{"formula": "NaCl-type LaS", "xc": "r2SCAN+rVV10", "mean atomic volume [Å^3/atom]": 25.2, "measured": "volume 24.24 Å³/atom (diffraction)"}
{"formula": "Li2GeO3", "sg": "Cmc21", "xc": "SCAN", "mean atomic volume [Å^3/atom]": 10.5, "measured": "volume 10.66 Å³/atom (diffraction)"}
{"formula": "In₂ZnTe₄", "sg": "No. 82", "xc": "r2SCANh", "mean atomic volume [Å^3/atom]": 34.2}
{"formula": "NbInO₄", "sg": "No. 13", "xc": "LAK", "mean atomic volume [Å^3/atom]": 12.4, "measured": "volume 11.96 Å³/atom (diffraction)"}
{"formula": "zinc-blende GaAs", "sg": "No. 216", "xc": "revPBE", "mean atomic volume [Å^3/atom]": 24.2, "measured": "volume 22.59 Å³/atom (diffraction)"}
{"formula": "B2 AgLa", "xc": "DFT (LDA)", "mean atomic volume [Å^3/atom]": 25.5, "measured": "volume 26.58 Å³/atom (diffraction)"}
{"formula": "parawollastonite-type CdSiO₃", "xc": "MS2", "mean atomic volume [Å^3/atom]": 12.7, "measured": "volume 12.62 Å³/atom (293 K, diffraction)"}
{"formula": "Be", "sg": "No. 194", "xc": "OFR2", "mean atomic volume [Å^3/atom]": 8.0, "measured": "volume 8.11 Å³/atom (diffraction)"}
{"formula": "CsSmCdSe3", "sg": "Cmcm", "xc": "vdW-DF-cx", "mean atomic volume [Å^3/atom]": 31.3, "measured": "volume 31.66 Å³/atom (153 K, diffraction)"}
{"formula": "211 MAX phase AlTi₂C", "xc": "DFT-PBEsol", "mean atomic volume [Å^3/atom]": 13.6}
{"formula": "hcp Mg", "sg": "P63/mmc", "xc": "hybrid DFT (HSE06)", "mean atomic volume [Å^3/atom]": 22.9, "measured": "volume 23.79 Å³/atom (diffraction)"}
{"formula": "Pb₄B₂O₁₀S", "sg": "No. 14", "xc": "DFT (LDA)", "mean atomic volume [Å^3/atom]": 13.9, "measured": "volume 14.55 Å³/atom (294 K, diffraction)"}
{"formula": "Ba5Ta4O15", "sg": "P-3m1", "xc": "r2SCAN+D4", "mean atomic volume [Å^3/atom]": 14.3, "measured": "volume 14.23 Å³/atom (diffraction)"}
{"formula": "θ-Al₂Cu", "sg": "No. 140", "xc": "rVV10", "mean atomic volume [Å^3/atom]": 15.0, "measured": "volume 14.96 Å³/atom (diffraction)"}
{"formula": "tetragonal gamma-AlLiO₂", "xc": "vdW-DF3-opt2", "mean atomic volume [Å^3/atom]": 10.5, "measured": "volume 10.52 Å³/atom (diffraction)"}
{"formula": "PdK₂Se₁₀", "sg": "No. 55", "xc": "vdW-DF2", "mean atomic volume [Å^3/atom]": 32.9}
{"formula": "K", "sg": "No. 229", "xc": "PBE0", "mean atomic volume [Å^3/atom]": 75.7, "measured": "volume 72.23 Å³/atom (78 K, diffraction)"}
{"formula": "anosovite-type Ta₃N₅", "xc": "revTPSS", "mean atomic volume [Å^3/atom]": 12.8, "measured": "volume 12.73 Å³/atom (diffraction)"}
{"formula": "orthorhombic FeYO₃", "sg": "No. 62", "xc": "r2SCAN+D4", "mean atomic volume [Å^3/atom]": 11.1, "measured": "volume 11.19 Å³/atom (diffraction)"}
{"formula": "PbAg₇P₃S₁₂", "sg": "No. 14", "xc": "r2SCAN0", "remark": "it relaxed far from the starting structure", "mean atomic volume [Å^3/atom]": 22.2, "measured": "volume 21.37 Å³/atom (293 K, diffraction)"}
{"formula": "Pd₃Gd", "sg": "No. 221", "xc": "rev-vdW-DF2", "mean atomic volume [Å^3/atom]": 17.4, "measured": "volume 16.98 Å³/atom (diffraction)"}
{"formula": "diamond-cubic Ge", "xc": "PBEsol, at 300 K with vibrations, on the crystal relaxed again in that", "mean atomic volume [Å^3/atom]": 23.0, "measured": "volume 22.64 Å³/atom (298 K, diffraction)"}
{"formula": "KSb₅S₈", "sg": "No. 7", "xc": "HSEsol", "mean atomic volume [Å^3/atom]": 25.4}
{"formula": "D022 Al₃Nb", "xc": "BEEF-vdW", "mean atomic volume [Å^3/atom]": 16.0}